{"compound": "wurtzite gallium(III) nitride", "system": "under 4 GPa", "experiment": "GaN (P63mc) at ambient pressure: volume 11.52 Å³/atom (diffraction)", "method": "LDA", "atomic volume [A^3/atom]": 11.0}
{"compound": "ordered ZnS0.5Se0.5", "space_group": "P3m1", "method": "PET-MAD-S 1.6 (machine-learned potential)", "atomic volume [A^3/atom]": 21.1}
{"compound": "TbNi2Al3", "space_group": "P6/mmm", "method": "GGA-PBE", "atomic volume [A^3/atom]": 16.0}
{"compound": "Cu3Au-type Ag3Au", "method": "PET-OMAD-S (machine-learned potential)", "atomic volume [A^3/atom]": 16.6}
{"compound": "cubic BZO", "system": "under uniaxial strain of +1.2% in the [111] direction", "experiment": "unstrained BaZrO3 (Pm-3m): volume 14.73 Å³/atom (diffraction)", "method": "rigid-ion Morse (force field)", "atomic volume [A^3/atom]": 14.8}
{"compound": "PtAg3", "space_group": "P2/m", "method": "LAK", "atomic volume [A^3/atom]": 18.4}
{"compound": "scandium orthoaluminate (ScAlO3)", "space_group": "R3c", "experiment": "ScAlO3 (Pnma): volume 9.30 Å³/atom (293 K, diffraction)", "method": "LDA", "atomic volume [A^3/atom]": 9.5}
{"compound": "AuCuSn2", "space_group": "Imm2", "system": "-1% uniaxial strain along [010]", "method": "optB88-vdW", "atomic volume [A^3/atom]": 22.0}
{"compound": "Si2SeCTe5", "space_group": "P3m1", "system": "under 2 GPa", "method": "rev-vdW-DF2", "atomic volume [A^3/atom]": 23.5}
{"compound": "Li2TaNbO6", "space_group": "C2/m", "method": "r²SCAN+rVV10", "atomic volume [A^3/atom]": 11.7}
{"compound": "NbPBr", "space_group": "P3m1", "method": "PBE+D3(BJ)", "atomic volume [A^3/atom]": 20.0}
{"compound": "GeBi2S2Te2", "space_group": "I-4m2", "system": "at 2 GPa", "method": "GGA-PBEsol", "atomic volume [A^3/atom]": 26.1}